GaTa$_{12}$Ge$_{3}$ (Fm$\bar{3}$, No. 202) / DFT (PBE) / atomic volume 17.4 A^3/atom
VMgF$_{5}$ (C2/c, No. 15) / LDA+U / atomic volume 12.0 A^3/atom
GeSiO$_{4}$ (Cmmm, No. 65) / MACE-MPA-0 (machine-learned potential) / atomic volume 8.9 A^3/atom
zinc (Fm$\bar{3}$m, No. 225) / MACE-MPA-0 (machine-learned potential) / atomic volume 15.0 A^3/atom; vs experiment: Zn (P63/mmc): volume 15.21 Å³/atom (diffraction)
Al$_{2}$GaInN$_{4}$ (Pm, No. 6) / DFT (PBE) / atomic volume 12.2 A^3/atom
VTiO$_{4}$ (Cmmm, No. 65) / DFT (PBE) / atomic volume 10.4 A^3/atom
Hf4C3N (R-3m) / DFT (PBEsol) / atomic volume 12.1 A^3/atom
SnPbCs$_{2}$Br$_{5}$Cl (Amm2, No. 38) / DFT (PBE) / atomic volume 41.8 A^3/atom
GaAl$_{3}$In$_{2}$Sc$_{2}$O$_{12}$ (R3, No. 146) / DFT (PBE) / atomic volume 10.5 A^3/atom
Mg2SnGeN4 (Pc) / PET-OMat-S+D3(BJ) (machine-learned potential) / atomic volume 12.9 A^3/atom
Si$_{3}$C (Imm2, No. 44) / GFN1-xTB (tight binding) / atomic volume 16.2 A^3/atom
α-nickel monosulfide (P6$_{3}$/mmc, No. 194) / DFT (PBEsol) / atomic volume 12.7 A^3/atom; vs experiment: volume 13.71 Å³/atom (300 K, diffraction)
gallium antimonide (I$\bar{4}$m2, No. 119) / PBE+D3(BJ)-ATM / atomic volume 28.9 A^3/atom
fcc palladium / r2SCAN meta-GGA / atomic volume 15.0 A^3/atom; vs experiment: volume 14.75 Å³/atom (diffraction)
ZrTaS2Se2 (Pm) / rev-vdW-DF2 / atomic volume 21.9 A^3/atom
SnPb$_{3}$ (C2/m, No. 12) / DFT (PBEsol) / atomic volume 29.2 A^3/atom